With DFT-PBEsol, we obtain for NaCl-type HfC a max. Γ phonon freq. (computed cell) of 585.2 cm^-1, a νH of 0.202, a longitudinal wave velocity of the polycrystalline aggregate of 6.268 km s⁻¹, a shear sound speed (polycrystalline) of 3.830 km s⁻¹ and a Debye temperature ΘD from the average sound velocity of 546.9 K. Experimentally, HfC (Fm-3m) has a Poisson's ratio of 0.17 (rock salt) and a Debye temperature of 552 K (NaCl type, from elastic constants).
Calculations on galena (PbS) (space group Fm-3m) with DFT-PBEsol (remark: doubtful) yield a max. Γ phonon freq. (computed cell) of 120.5 cm^-1.
With DFT-PBEsol, we obtain for B2 TiRu (space group Pm-3m) a max. Γ phonon freq. (computed cell) of 296.7 cm^-1, a νH of 0.288, a longitudinal wave velocity of the polycrystalline aggregate of 6.665 km s⁻¹, a shear sound speed (polycrystalline) of 3.639 km s⁻¹ and a Debye temperature ΘD from the average sound velocity of 500.0 K.
Calculations on Na₇LiSe₄ (space group P4̄3m) with DFT (LDA) yield a max. Γ phonon freq. (computed cell) of 280.8 cm^-1 and a ΔH_mix relative to Li₂Se (Fm3̄m) and Na₂Se (Fm3̄m) of 16.38 meV per atom.
Calculations on TiNb3H8 (space group Pm-3m) with PET-OMAD-S (machine-learned potential) yield a max. Γ phonon freq. (computed cell) of 1285 cm^-1 and a ΔH_mix relative to TiH₂ (Fm3̄m) and NbH₂ (Fm3̄m) of -5.360 meV per atom.
Calculations on face-centered cubic Ru with DFT-PBEsol yield a max. Γ phonon freq. (computed cell) of 156.4 cm^-1, a νH of 0.251, a longitudinal wave velocity of the polycrystalline aggregate of 7.015 km s⁻¹, a shear sound speed (polycrystalline) of 4.044 km s⁻¹ and a Debye temperature ΘD from the average sound velocity of 563.1 K. In the lab, Ru (A3, P63/mmc) shows a Debye temperature of 580 K. In the lab, Ru (P63/mmc) shows a longitudinal speed of sound of 6.534 km/s (298 K). In the lab, Ru (hcp, P63/mmc) shows a Poisson's ratio of 0.25 (298 K, annealed) and a transverse speed of sound of 3740 m/s.
With DFT-PBEsol, we obtain for Rh (space group Fm-3m) a max. Γ phonon freq. (computed cell) of 237.2 cm^-1, a νH of 0.254, a longitudinal wave velocity of the polycrystalline aggregate of 6.468 km s⁻¹, a shear sound speed (polycrystalline) of 3.712 km s⁻¹ and a Debye temperature ΘD from the average sound velocity of 515.7 K. As measured, Rh (Fm-3m) has a Poisson's ratio of 0.26 (polycrystal, 295 K), a longitudinal speed of sound of 6.194 km/s (298 K), a transverse speed of sound of 3470 m/s and a Debye temperature of 480 K (fcc).
With DFT-PBEsol, we obtain for rock-salt CsH (space group Fm-3m) a max. Γ phonon freq. (computed cell) of 489.5 cm^-1, a νH of 0.204, a longitudinal wave velocity of the polycrystalline aggregate of 2.363 km s⁻¹, a shear sound speed (polycrystalline) of 1.440 km s⁻¹ and a Debye temperature ΘD from the average sound velocity of 151.3 K.
Calculations on rock-salt ZrN (space group Fm-3m) with DFT-PBEsol yield a max. Γ phonon freq. (computed cell) of 501.6 cm^-1, a νH of 0.250, a longitudinal wave velocity of the polycrystalline aggregate of 8.107 km s⁻¹, a shear sound speed (polycrystalline) of 4.680 km s⁻¹ and a Debye temperature ΘD from the average sound velocity of 679.3 K. In experiments on it, the Poisson's ratio is 0.22 (sound velocity) and the Debye temperature is 515 K (B1, calorimetric, computed per mole of metal atoms only, low-temperature specific heat).
Calculations on NaLi3Cl4 (space group Pm-3m) with DFT-PBEsol yield a max. Γ phonon freq. (computed cell) of 285.7 cm^-1 and a ΔH_mix relative to NaCl (Fm3̄m) and LiCl (Fm3̄m) of 30.98 meV per atom.
With DFT-PBEsol, we obtain for Na (space group Im-3m) a max. Γ phonon freq. (computed cell) of 126.3 cm^-1 and a νH of 0.341. When it is measured, the Poisson's ratio is 0.315 (bcc, 90 K).
Calculations on W (space group Im3̄m) with DFT-PBEsol yield a max. Γ phonon freq. (computed cell) of 181.0 cm^-1, a νH of 0.293, a longitudinal wave velocity of the polycrystalline aggregate of 5.246 km s⁻¹, a shear sound speed (polycrystalline) of 2.840 km s⁻¹ and a Debye temperature ΘD from the average sound velocity of 376.6 K. In the lab, it shows a Poisson's ratio of 0.284 (bcc), a longitudinal speed of sound of 5410 m/s, or 5.41 km/s (polycrystal, drawn), a transverse speed of sound of 2890 m/s (298 K, annealed) and a Debye temperature of 315 K (average value).
With DFT-PBEsol, we obtain for fcc Cu a max. Γ phonon freq. (computed cell) of 256.3 cm^-1, a νH of 0.340, a longitudinal wave velocity of the polycrystalline aggregate of 5.121 km s⁻¹, a shear sound speed (polycrystalline) of 2.520 km s⁻¹ and a Debye temperature ΘD from the average sound velocity of 374.8 K. As measured, it has a Poisson's ratio of 0.343 (annealed), a longitudinal speed of sound of 5.01 km/s (approximate), a transverse speed of sound of 2325 m/s (293 K) and a Debye temperature of 320 K (approximate, rounded value).
With DFT-PBEsol, we obtain for zinc-blende GaP (space group F4̄3m) a max. Γ phonon freq. (computed cell) of 359.3 cm^-1, a νH of 0.242, a longitudinal wave velocity of the polycrystalline aggregate of 6.128 km s⁻¹, a shear sound speed (polycrystalline) of 3.573 km s⁻¹ and a Debye temperature ΘD from the average sound velocity of 434.1 K. When it is measured, the Poisson's ratio is 0.244 (isotropic average of measured elastic constants), the longitudinal speed of sound is 6.32 km/s (298 K), the transverse speed of sound is 3.75 km/s and the Debye temperature is 446 K (300 K).
With DFT-PBEsol, we obtain for Be₂SeS (space group P4̄m2) a max. Γ phonon freq. (computed cell) of 643.0 cm^-1 and a ΔH_mix relative to BeSe (F4̄3m) and BeS (F4̄3m) of 14.90 meV per atom.
Calculations on Pb2TeS (space group P4/mmm) with DFT-PBEsol (remark: doubtful) yield a max. Γ phonon freq. (computed cell) of 113.7 cm^-1.
With DFT-PBEsol, we obtain for CaMg₂SbAs (space group P3m1) (superlattice, 1/1 stacking) a max. Γ phonon freq. (computed cell) of 261.9 cm^-1.
Calculations on CuAgO (space group Cmme) with DFT-PBEsol yield a max. Γ phonon freq. (computed cell) of 681.6 cm^-1.
With DFT-PBE, we obtain for Li₈Se₃O (space group Pm3̄m) a max. Γ phonon freq. (computed cell) of 528.4 cm^-1.
With DFT-PBEsol, we obtain for antifluorite Li₂Se a max. Γ phonon freq. (computed cell) of 462.4 cm^-1.
Calculations on Be4Te3Se (space group P-43m) with DFT-PBEsol yield a max. Γ phonon freq. (computed cell) of 563.4 cm^-1 and a ΔH_mix relative to BeTe (F4̄3m) and BeSe (F4̄3m) of 25.41 meV per atom.
Calculations on Ta₇W (space group Im3̄m) with DFT-PBEsol yield a max. Γ phonon freq. (computed cell) of 178.2 cm^-1, a ΔE_mix vs. Im3̄m W and Im3̄m Ta of -20.34 meV per atom, a νH of 0.354, a longitudinal wave velocity of the polycrystalline aggregate of 4.259 km s⁻¹, a shear sound speed (polycrystalline) of 2.026 km s⁻¹ and a Debye temperature ΘD from the average sound velocity of 262.2 K.
Calculations on rock-salt YBi (space group Fm3̄m) with DFT-PBE yield a max. Γ phonon freq. (computed cell) of 142.7 cm^-1.
Calculations on KF (space group Fm-3m) with DFT-PBEsol yield a max. Γ phonon freq. (computed cell) of 202.6 cm^-1.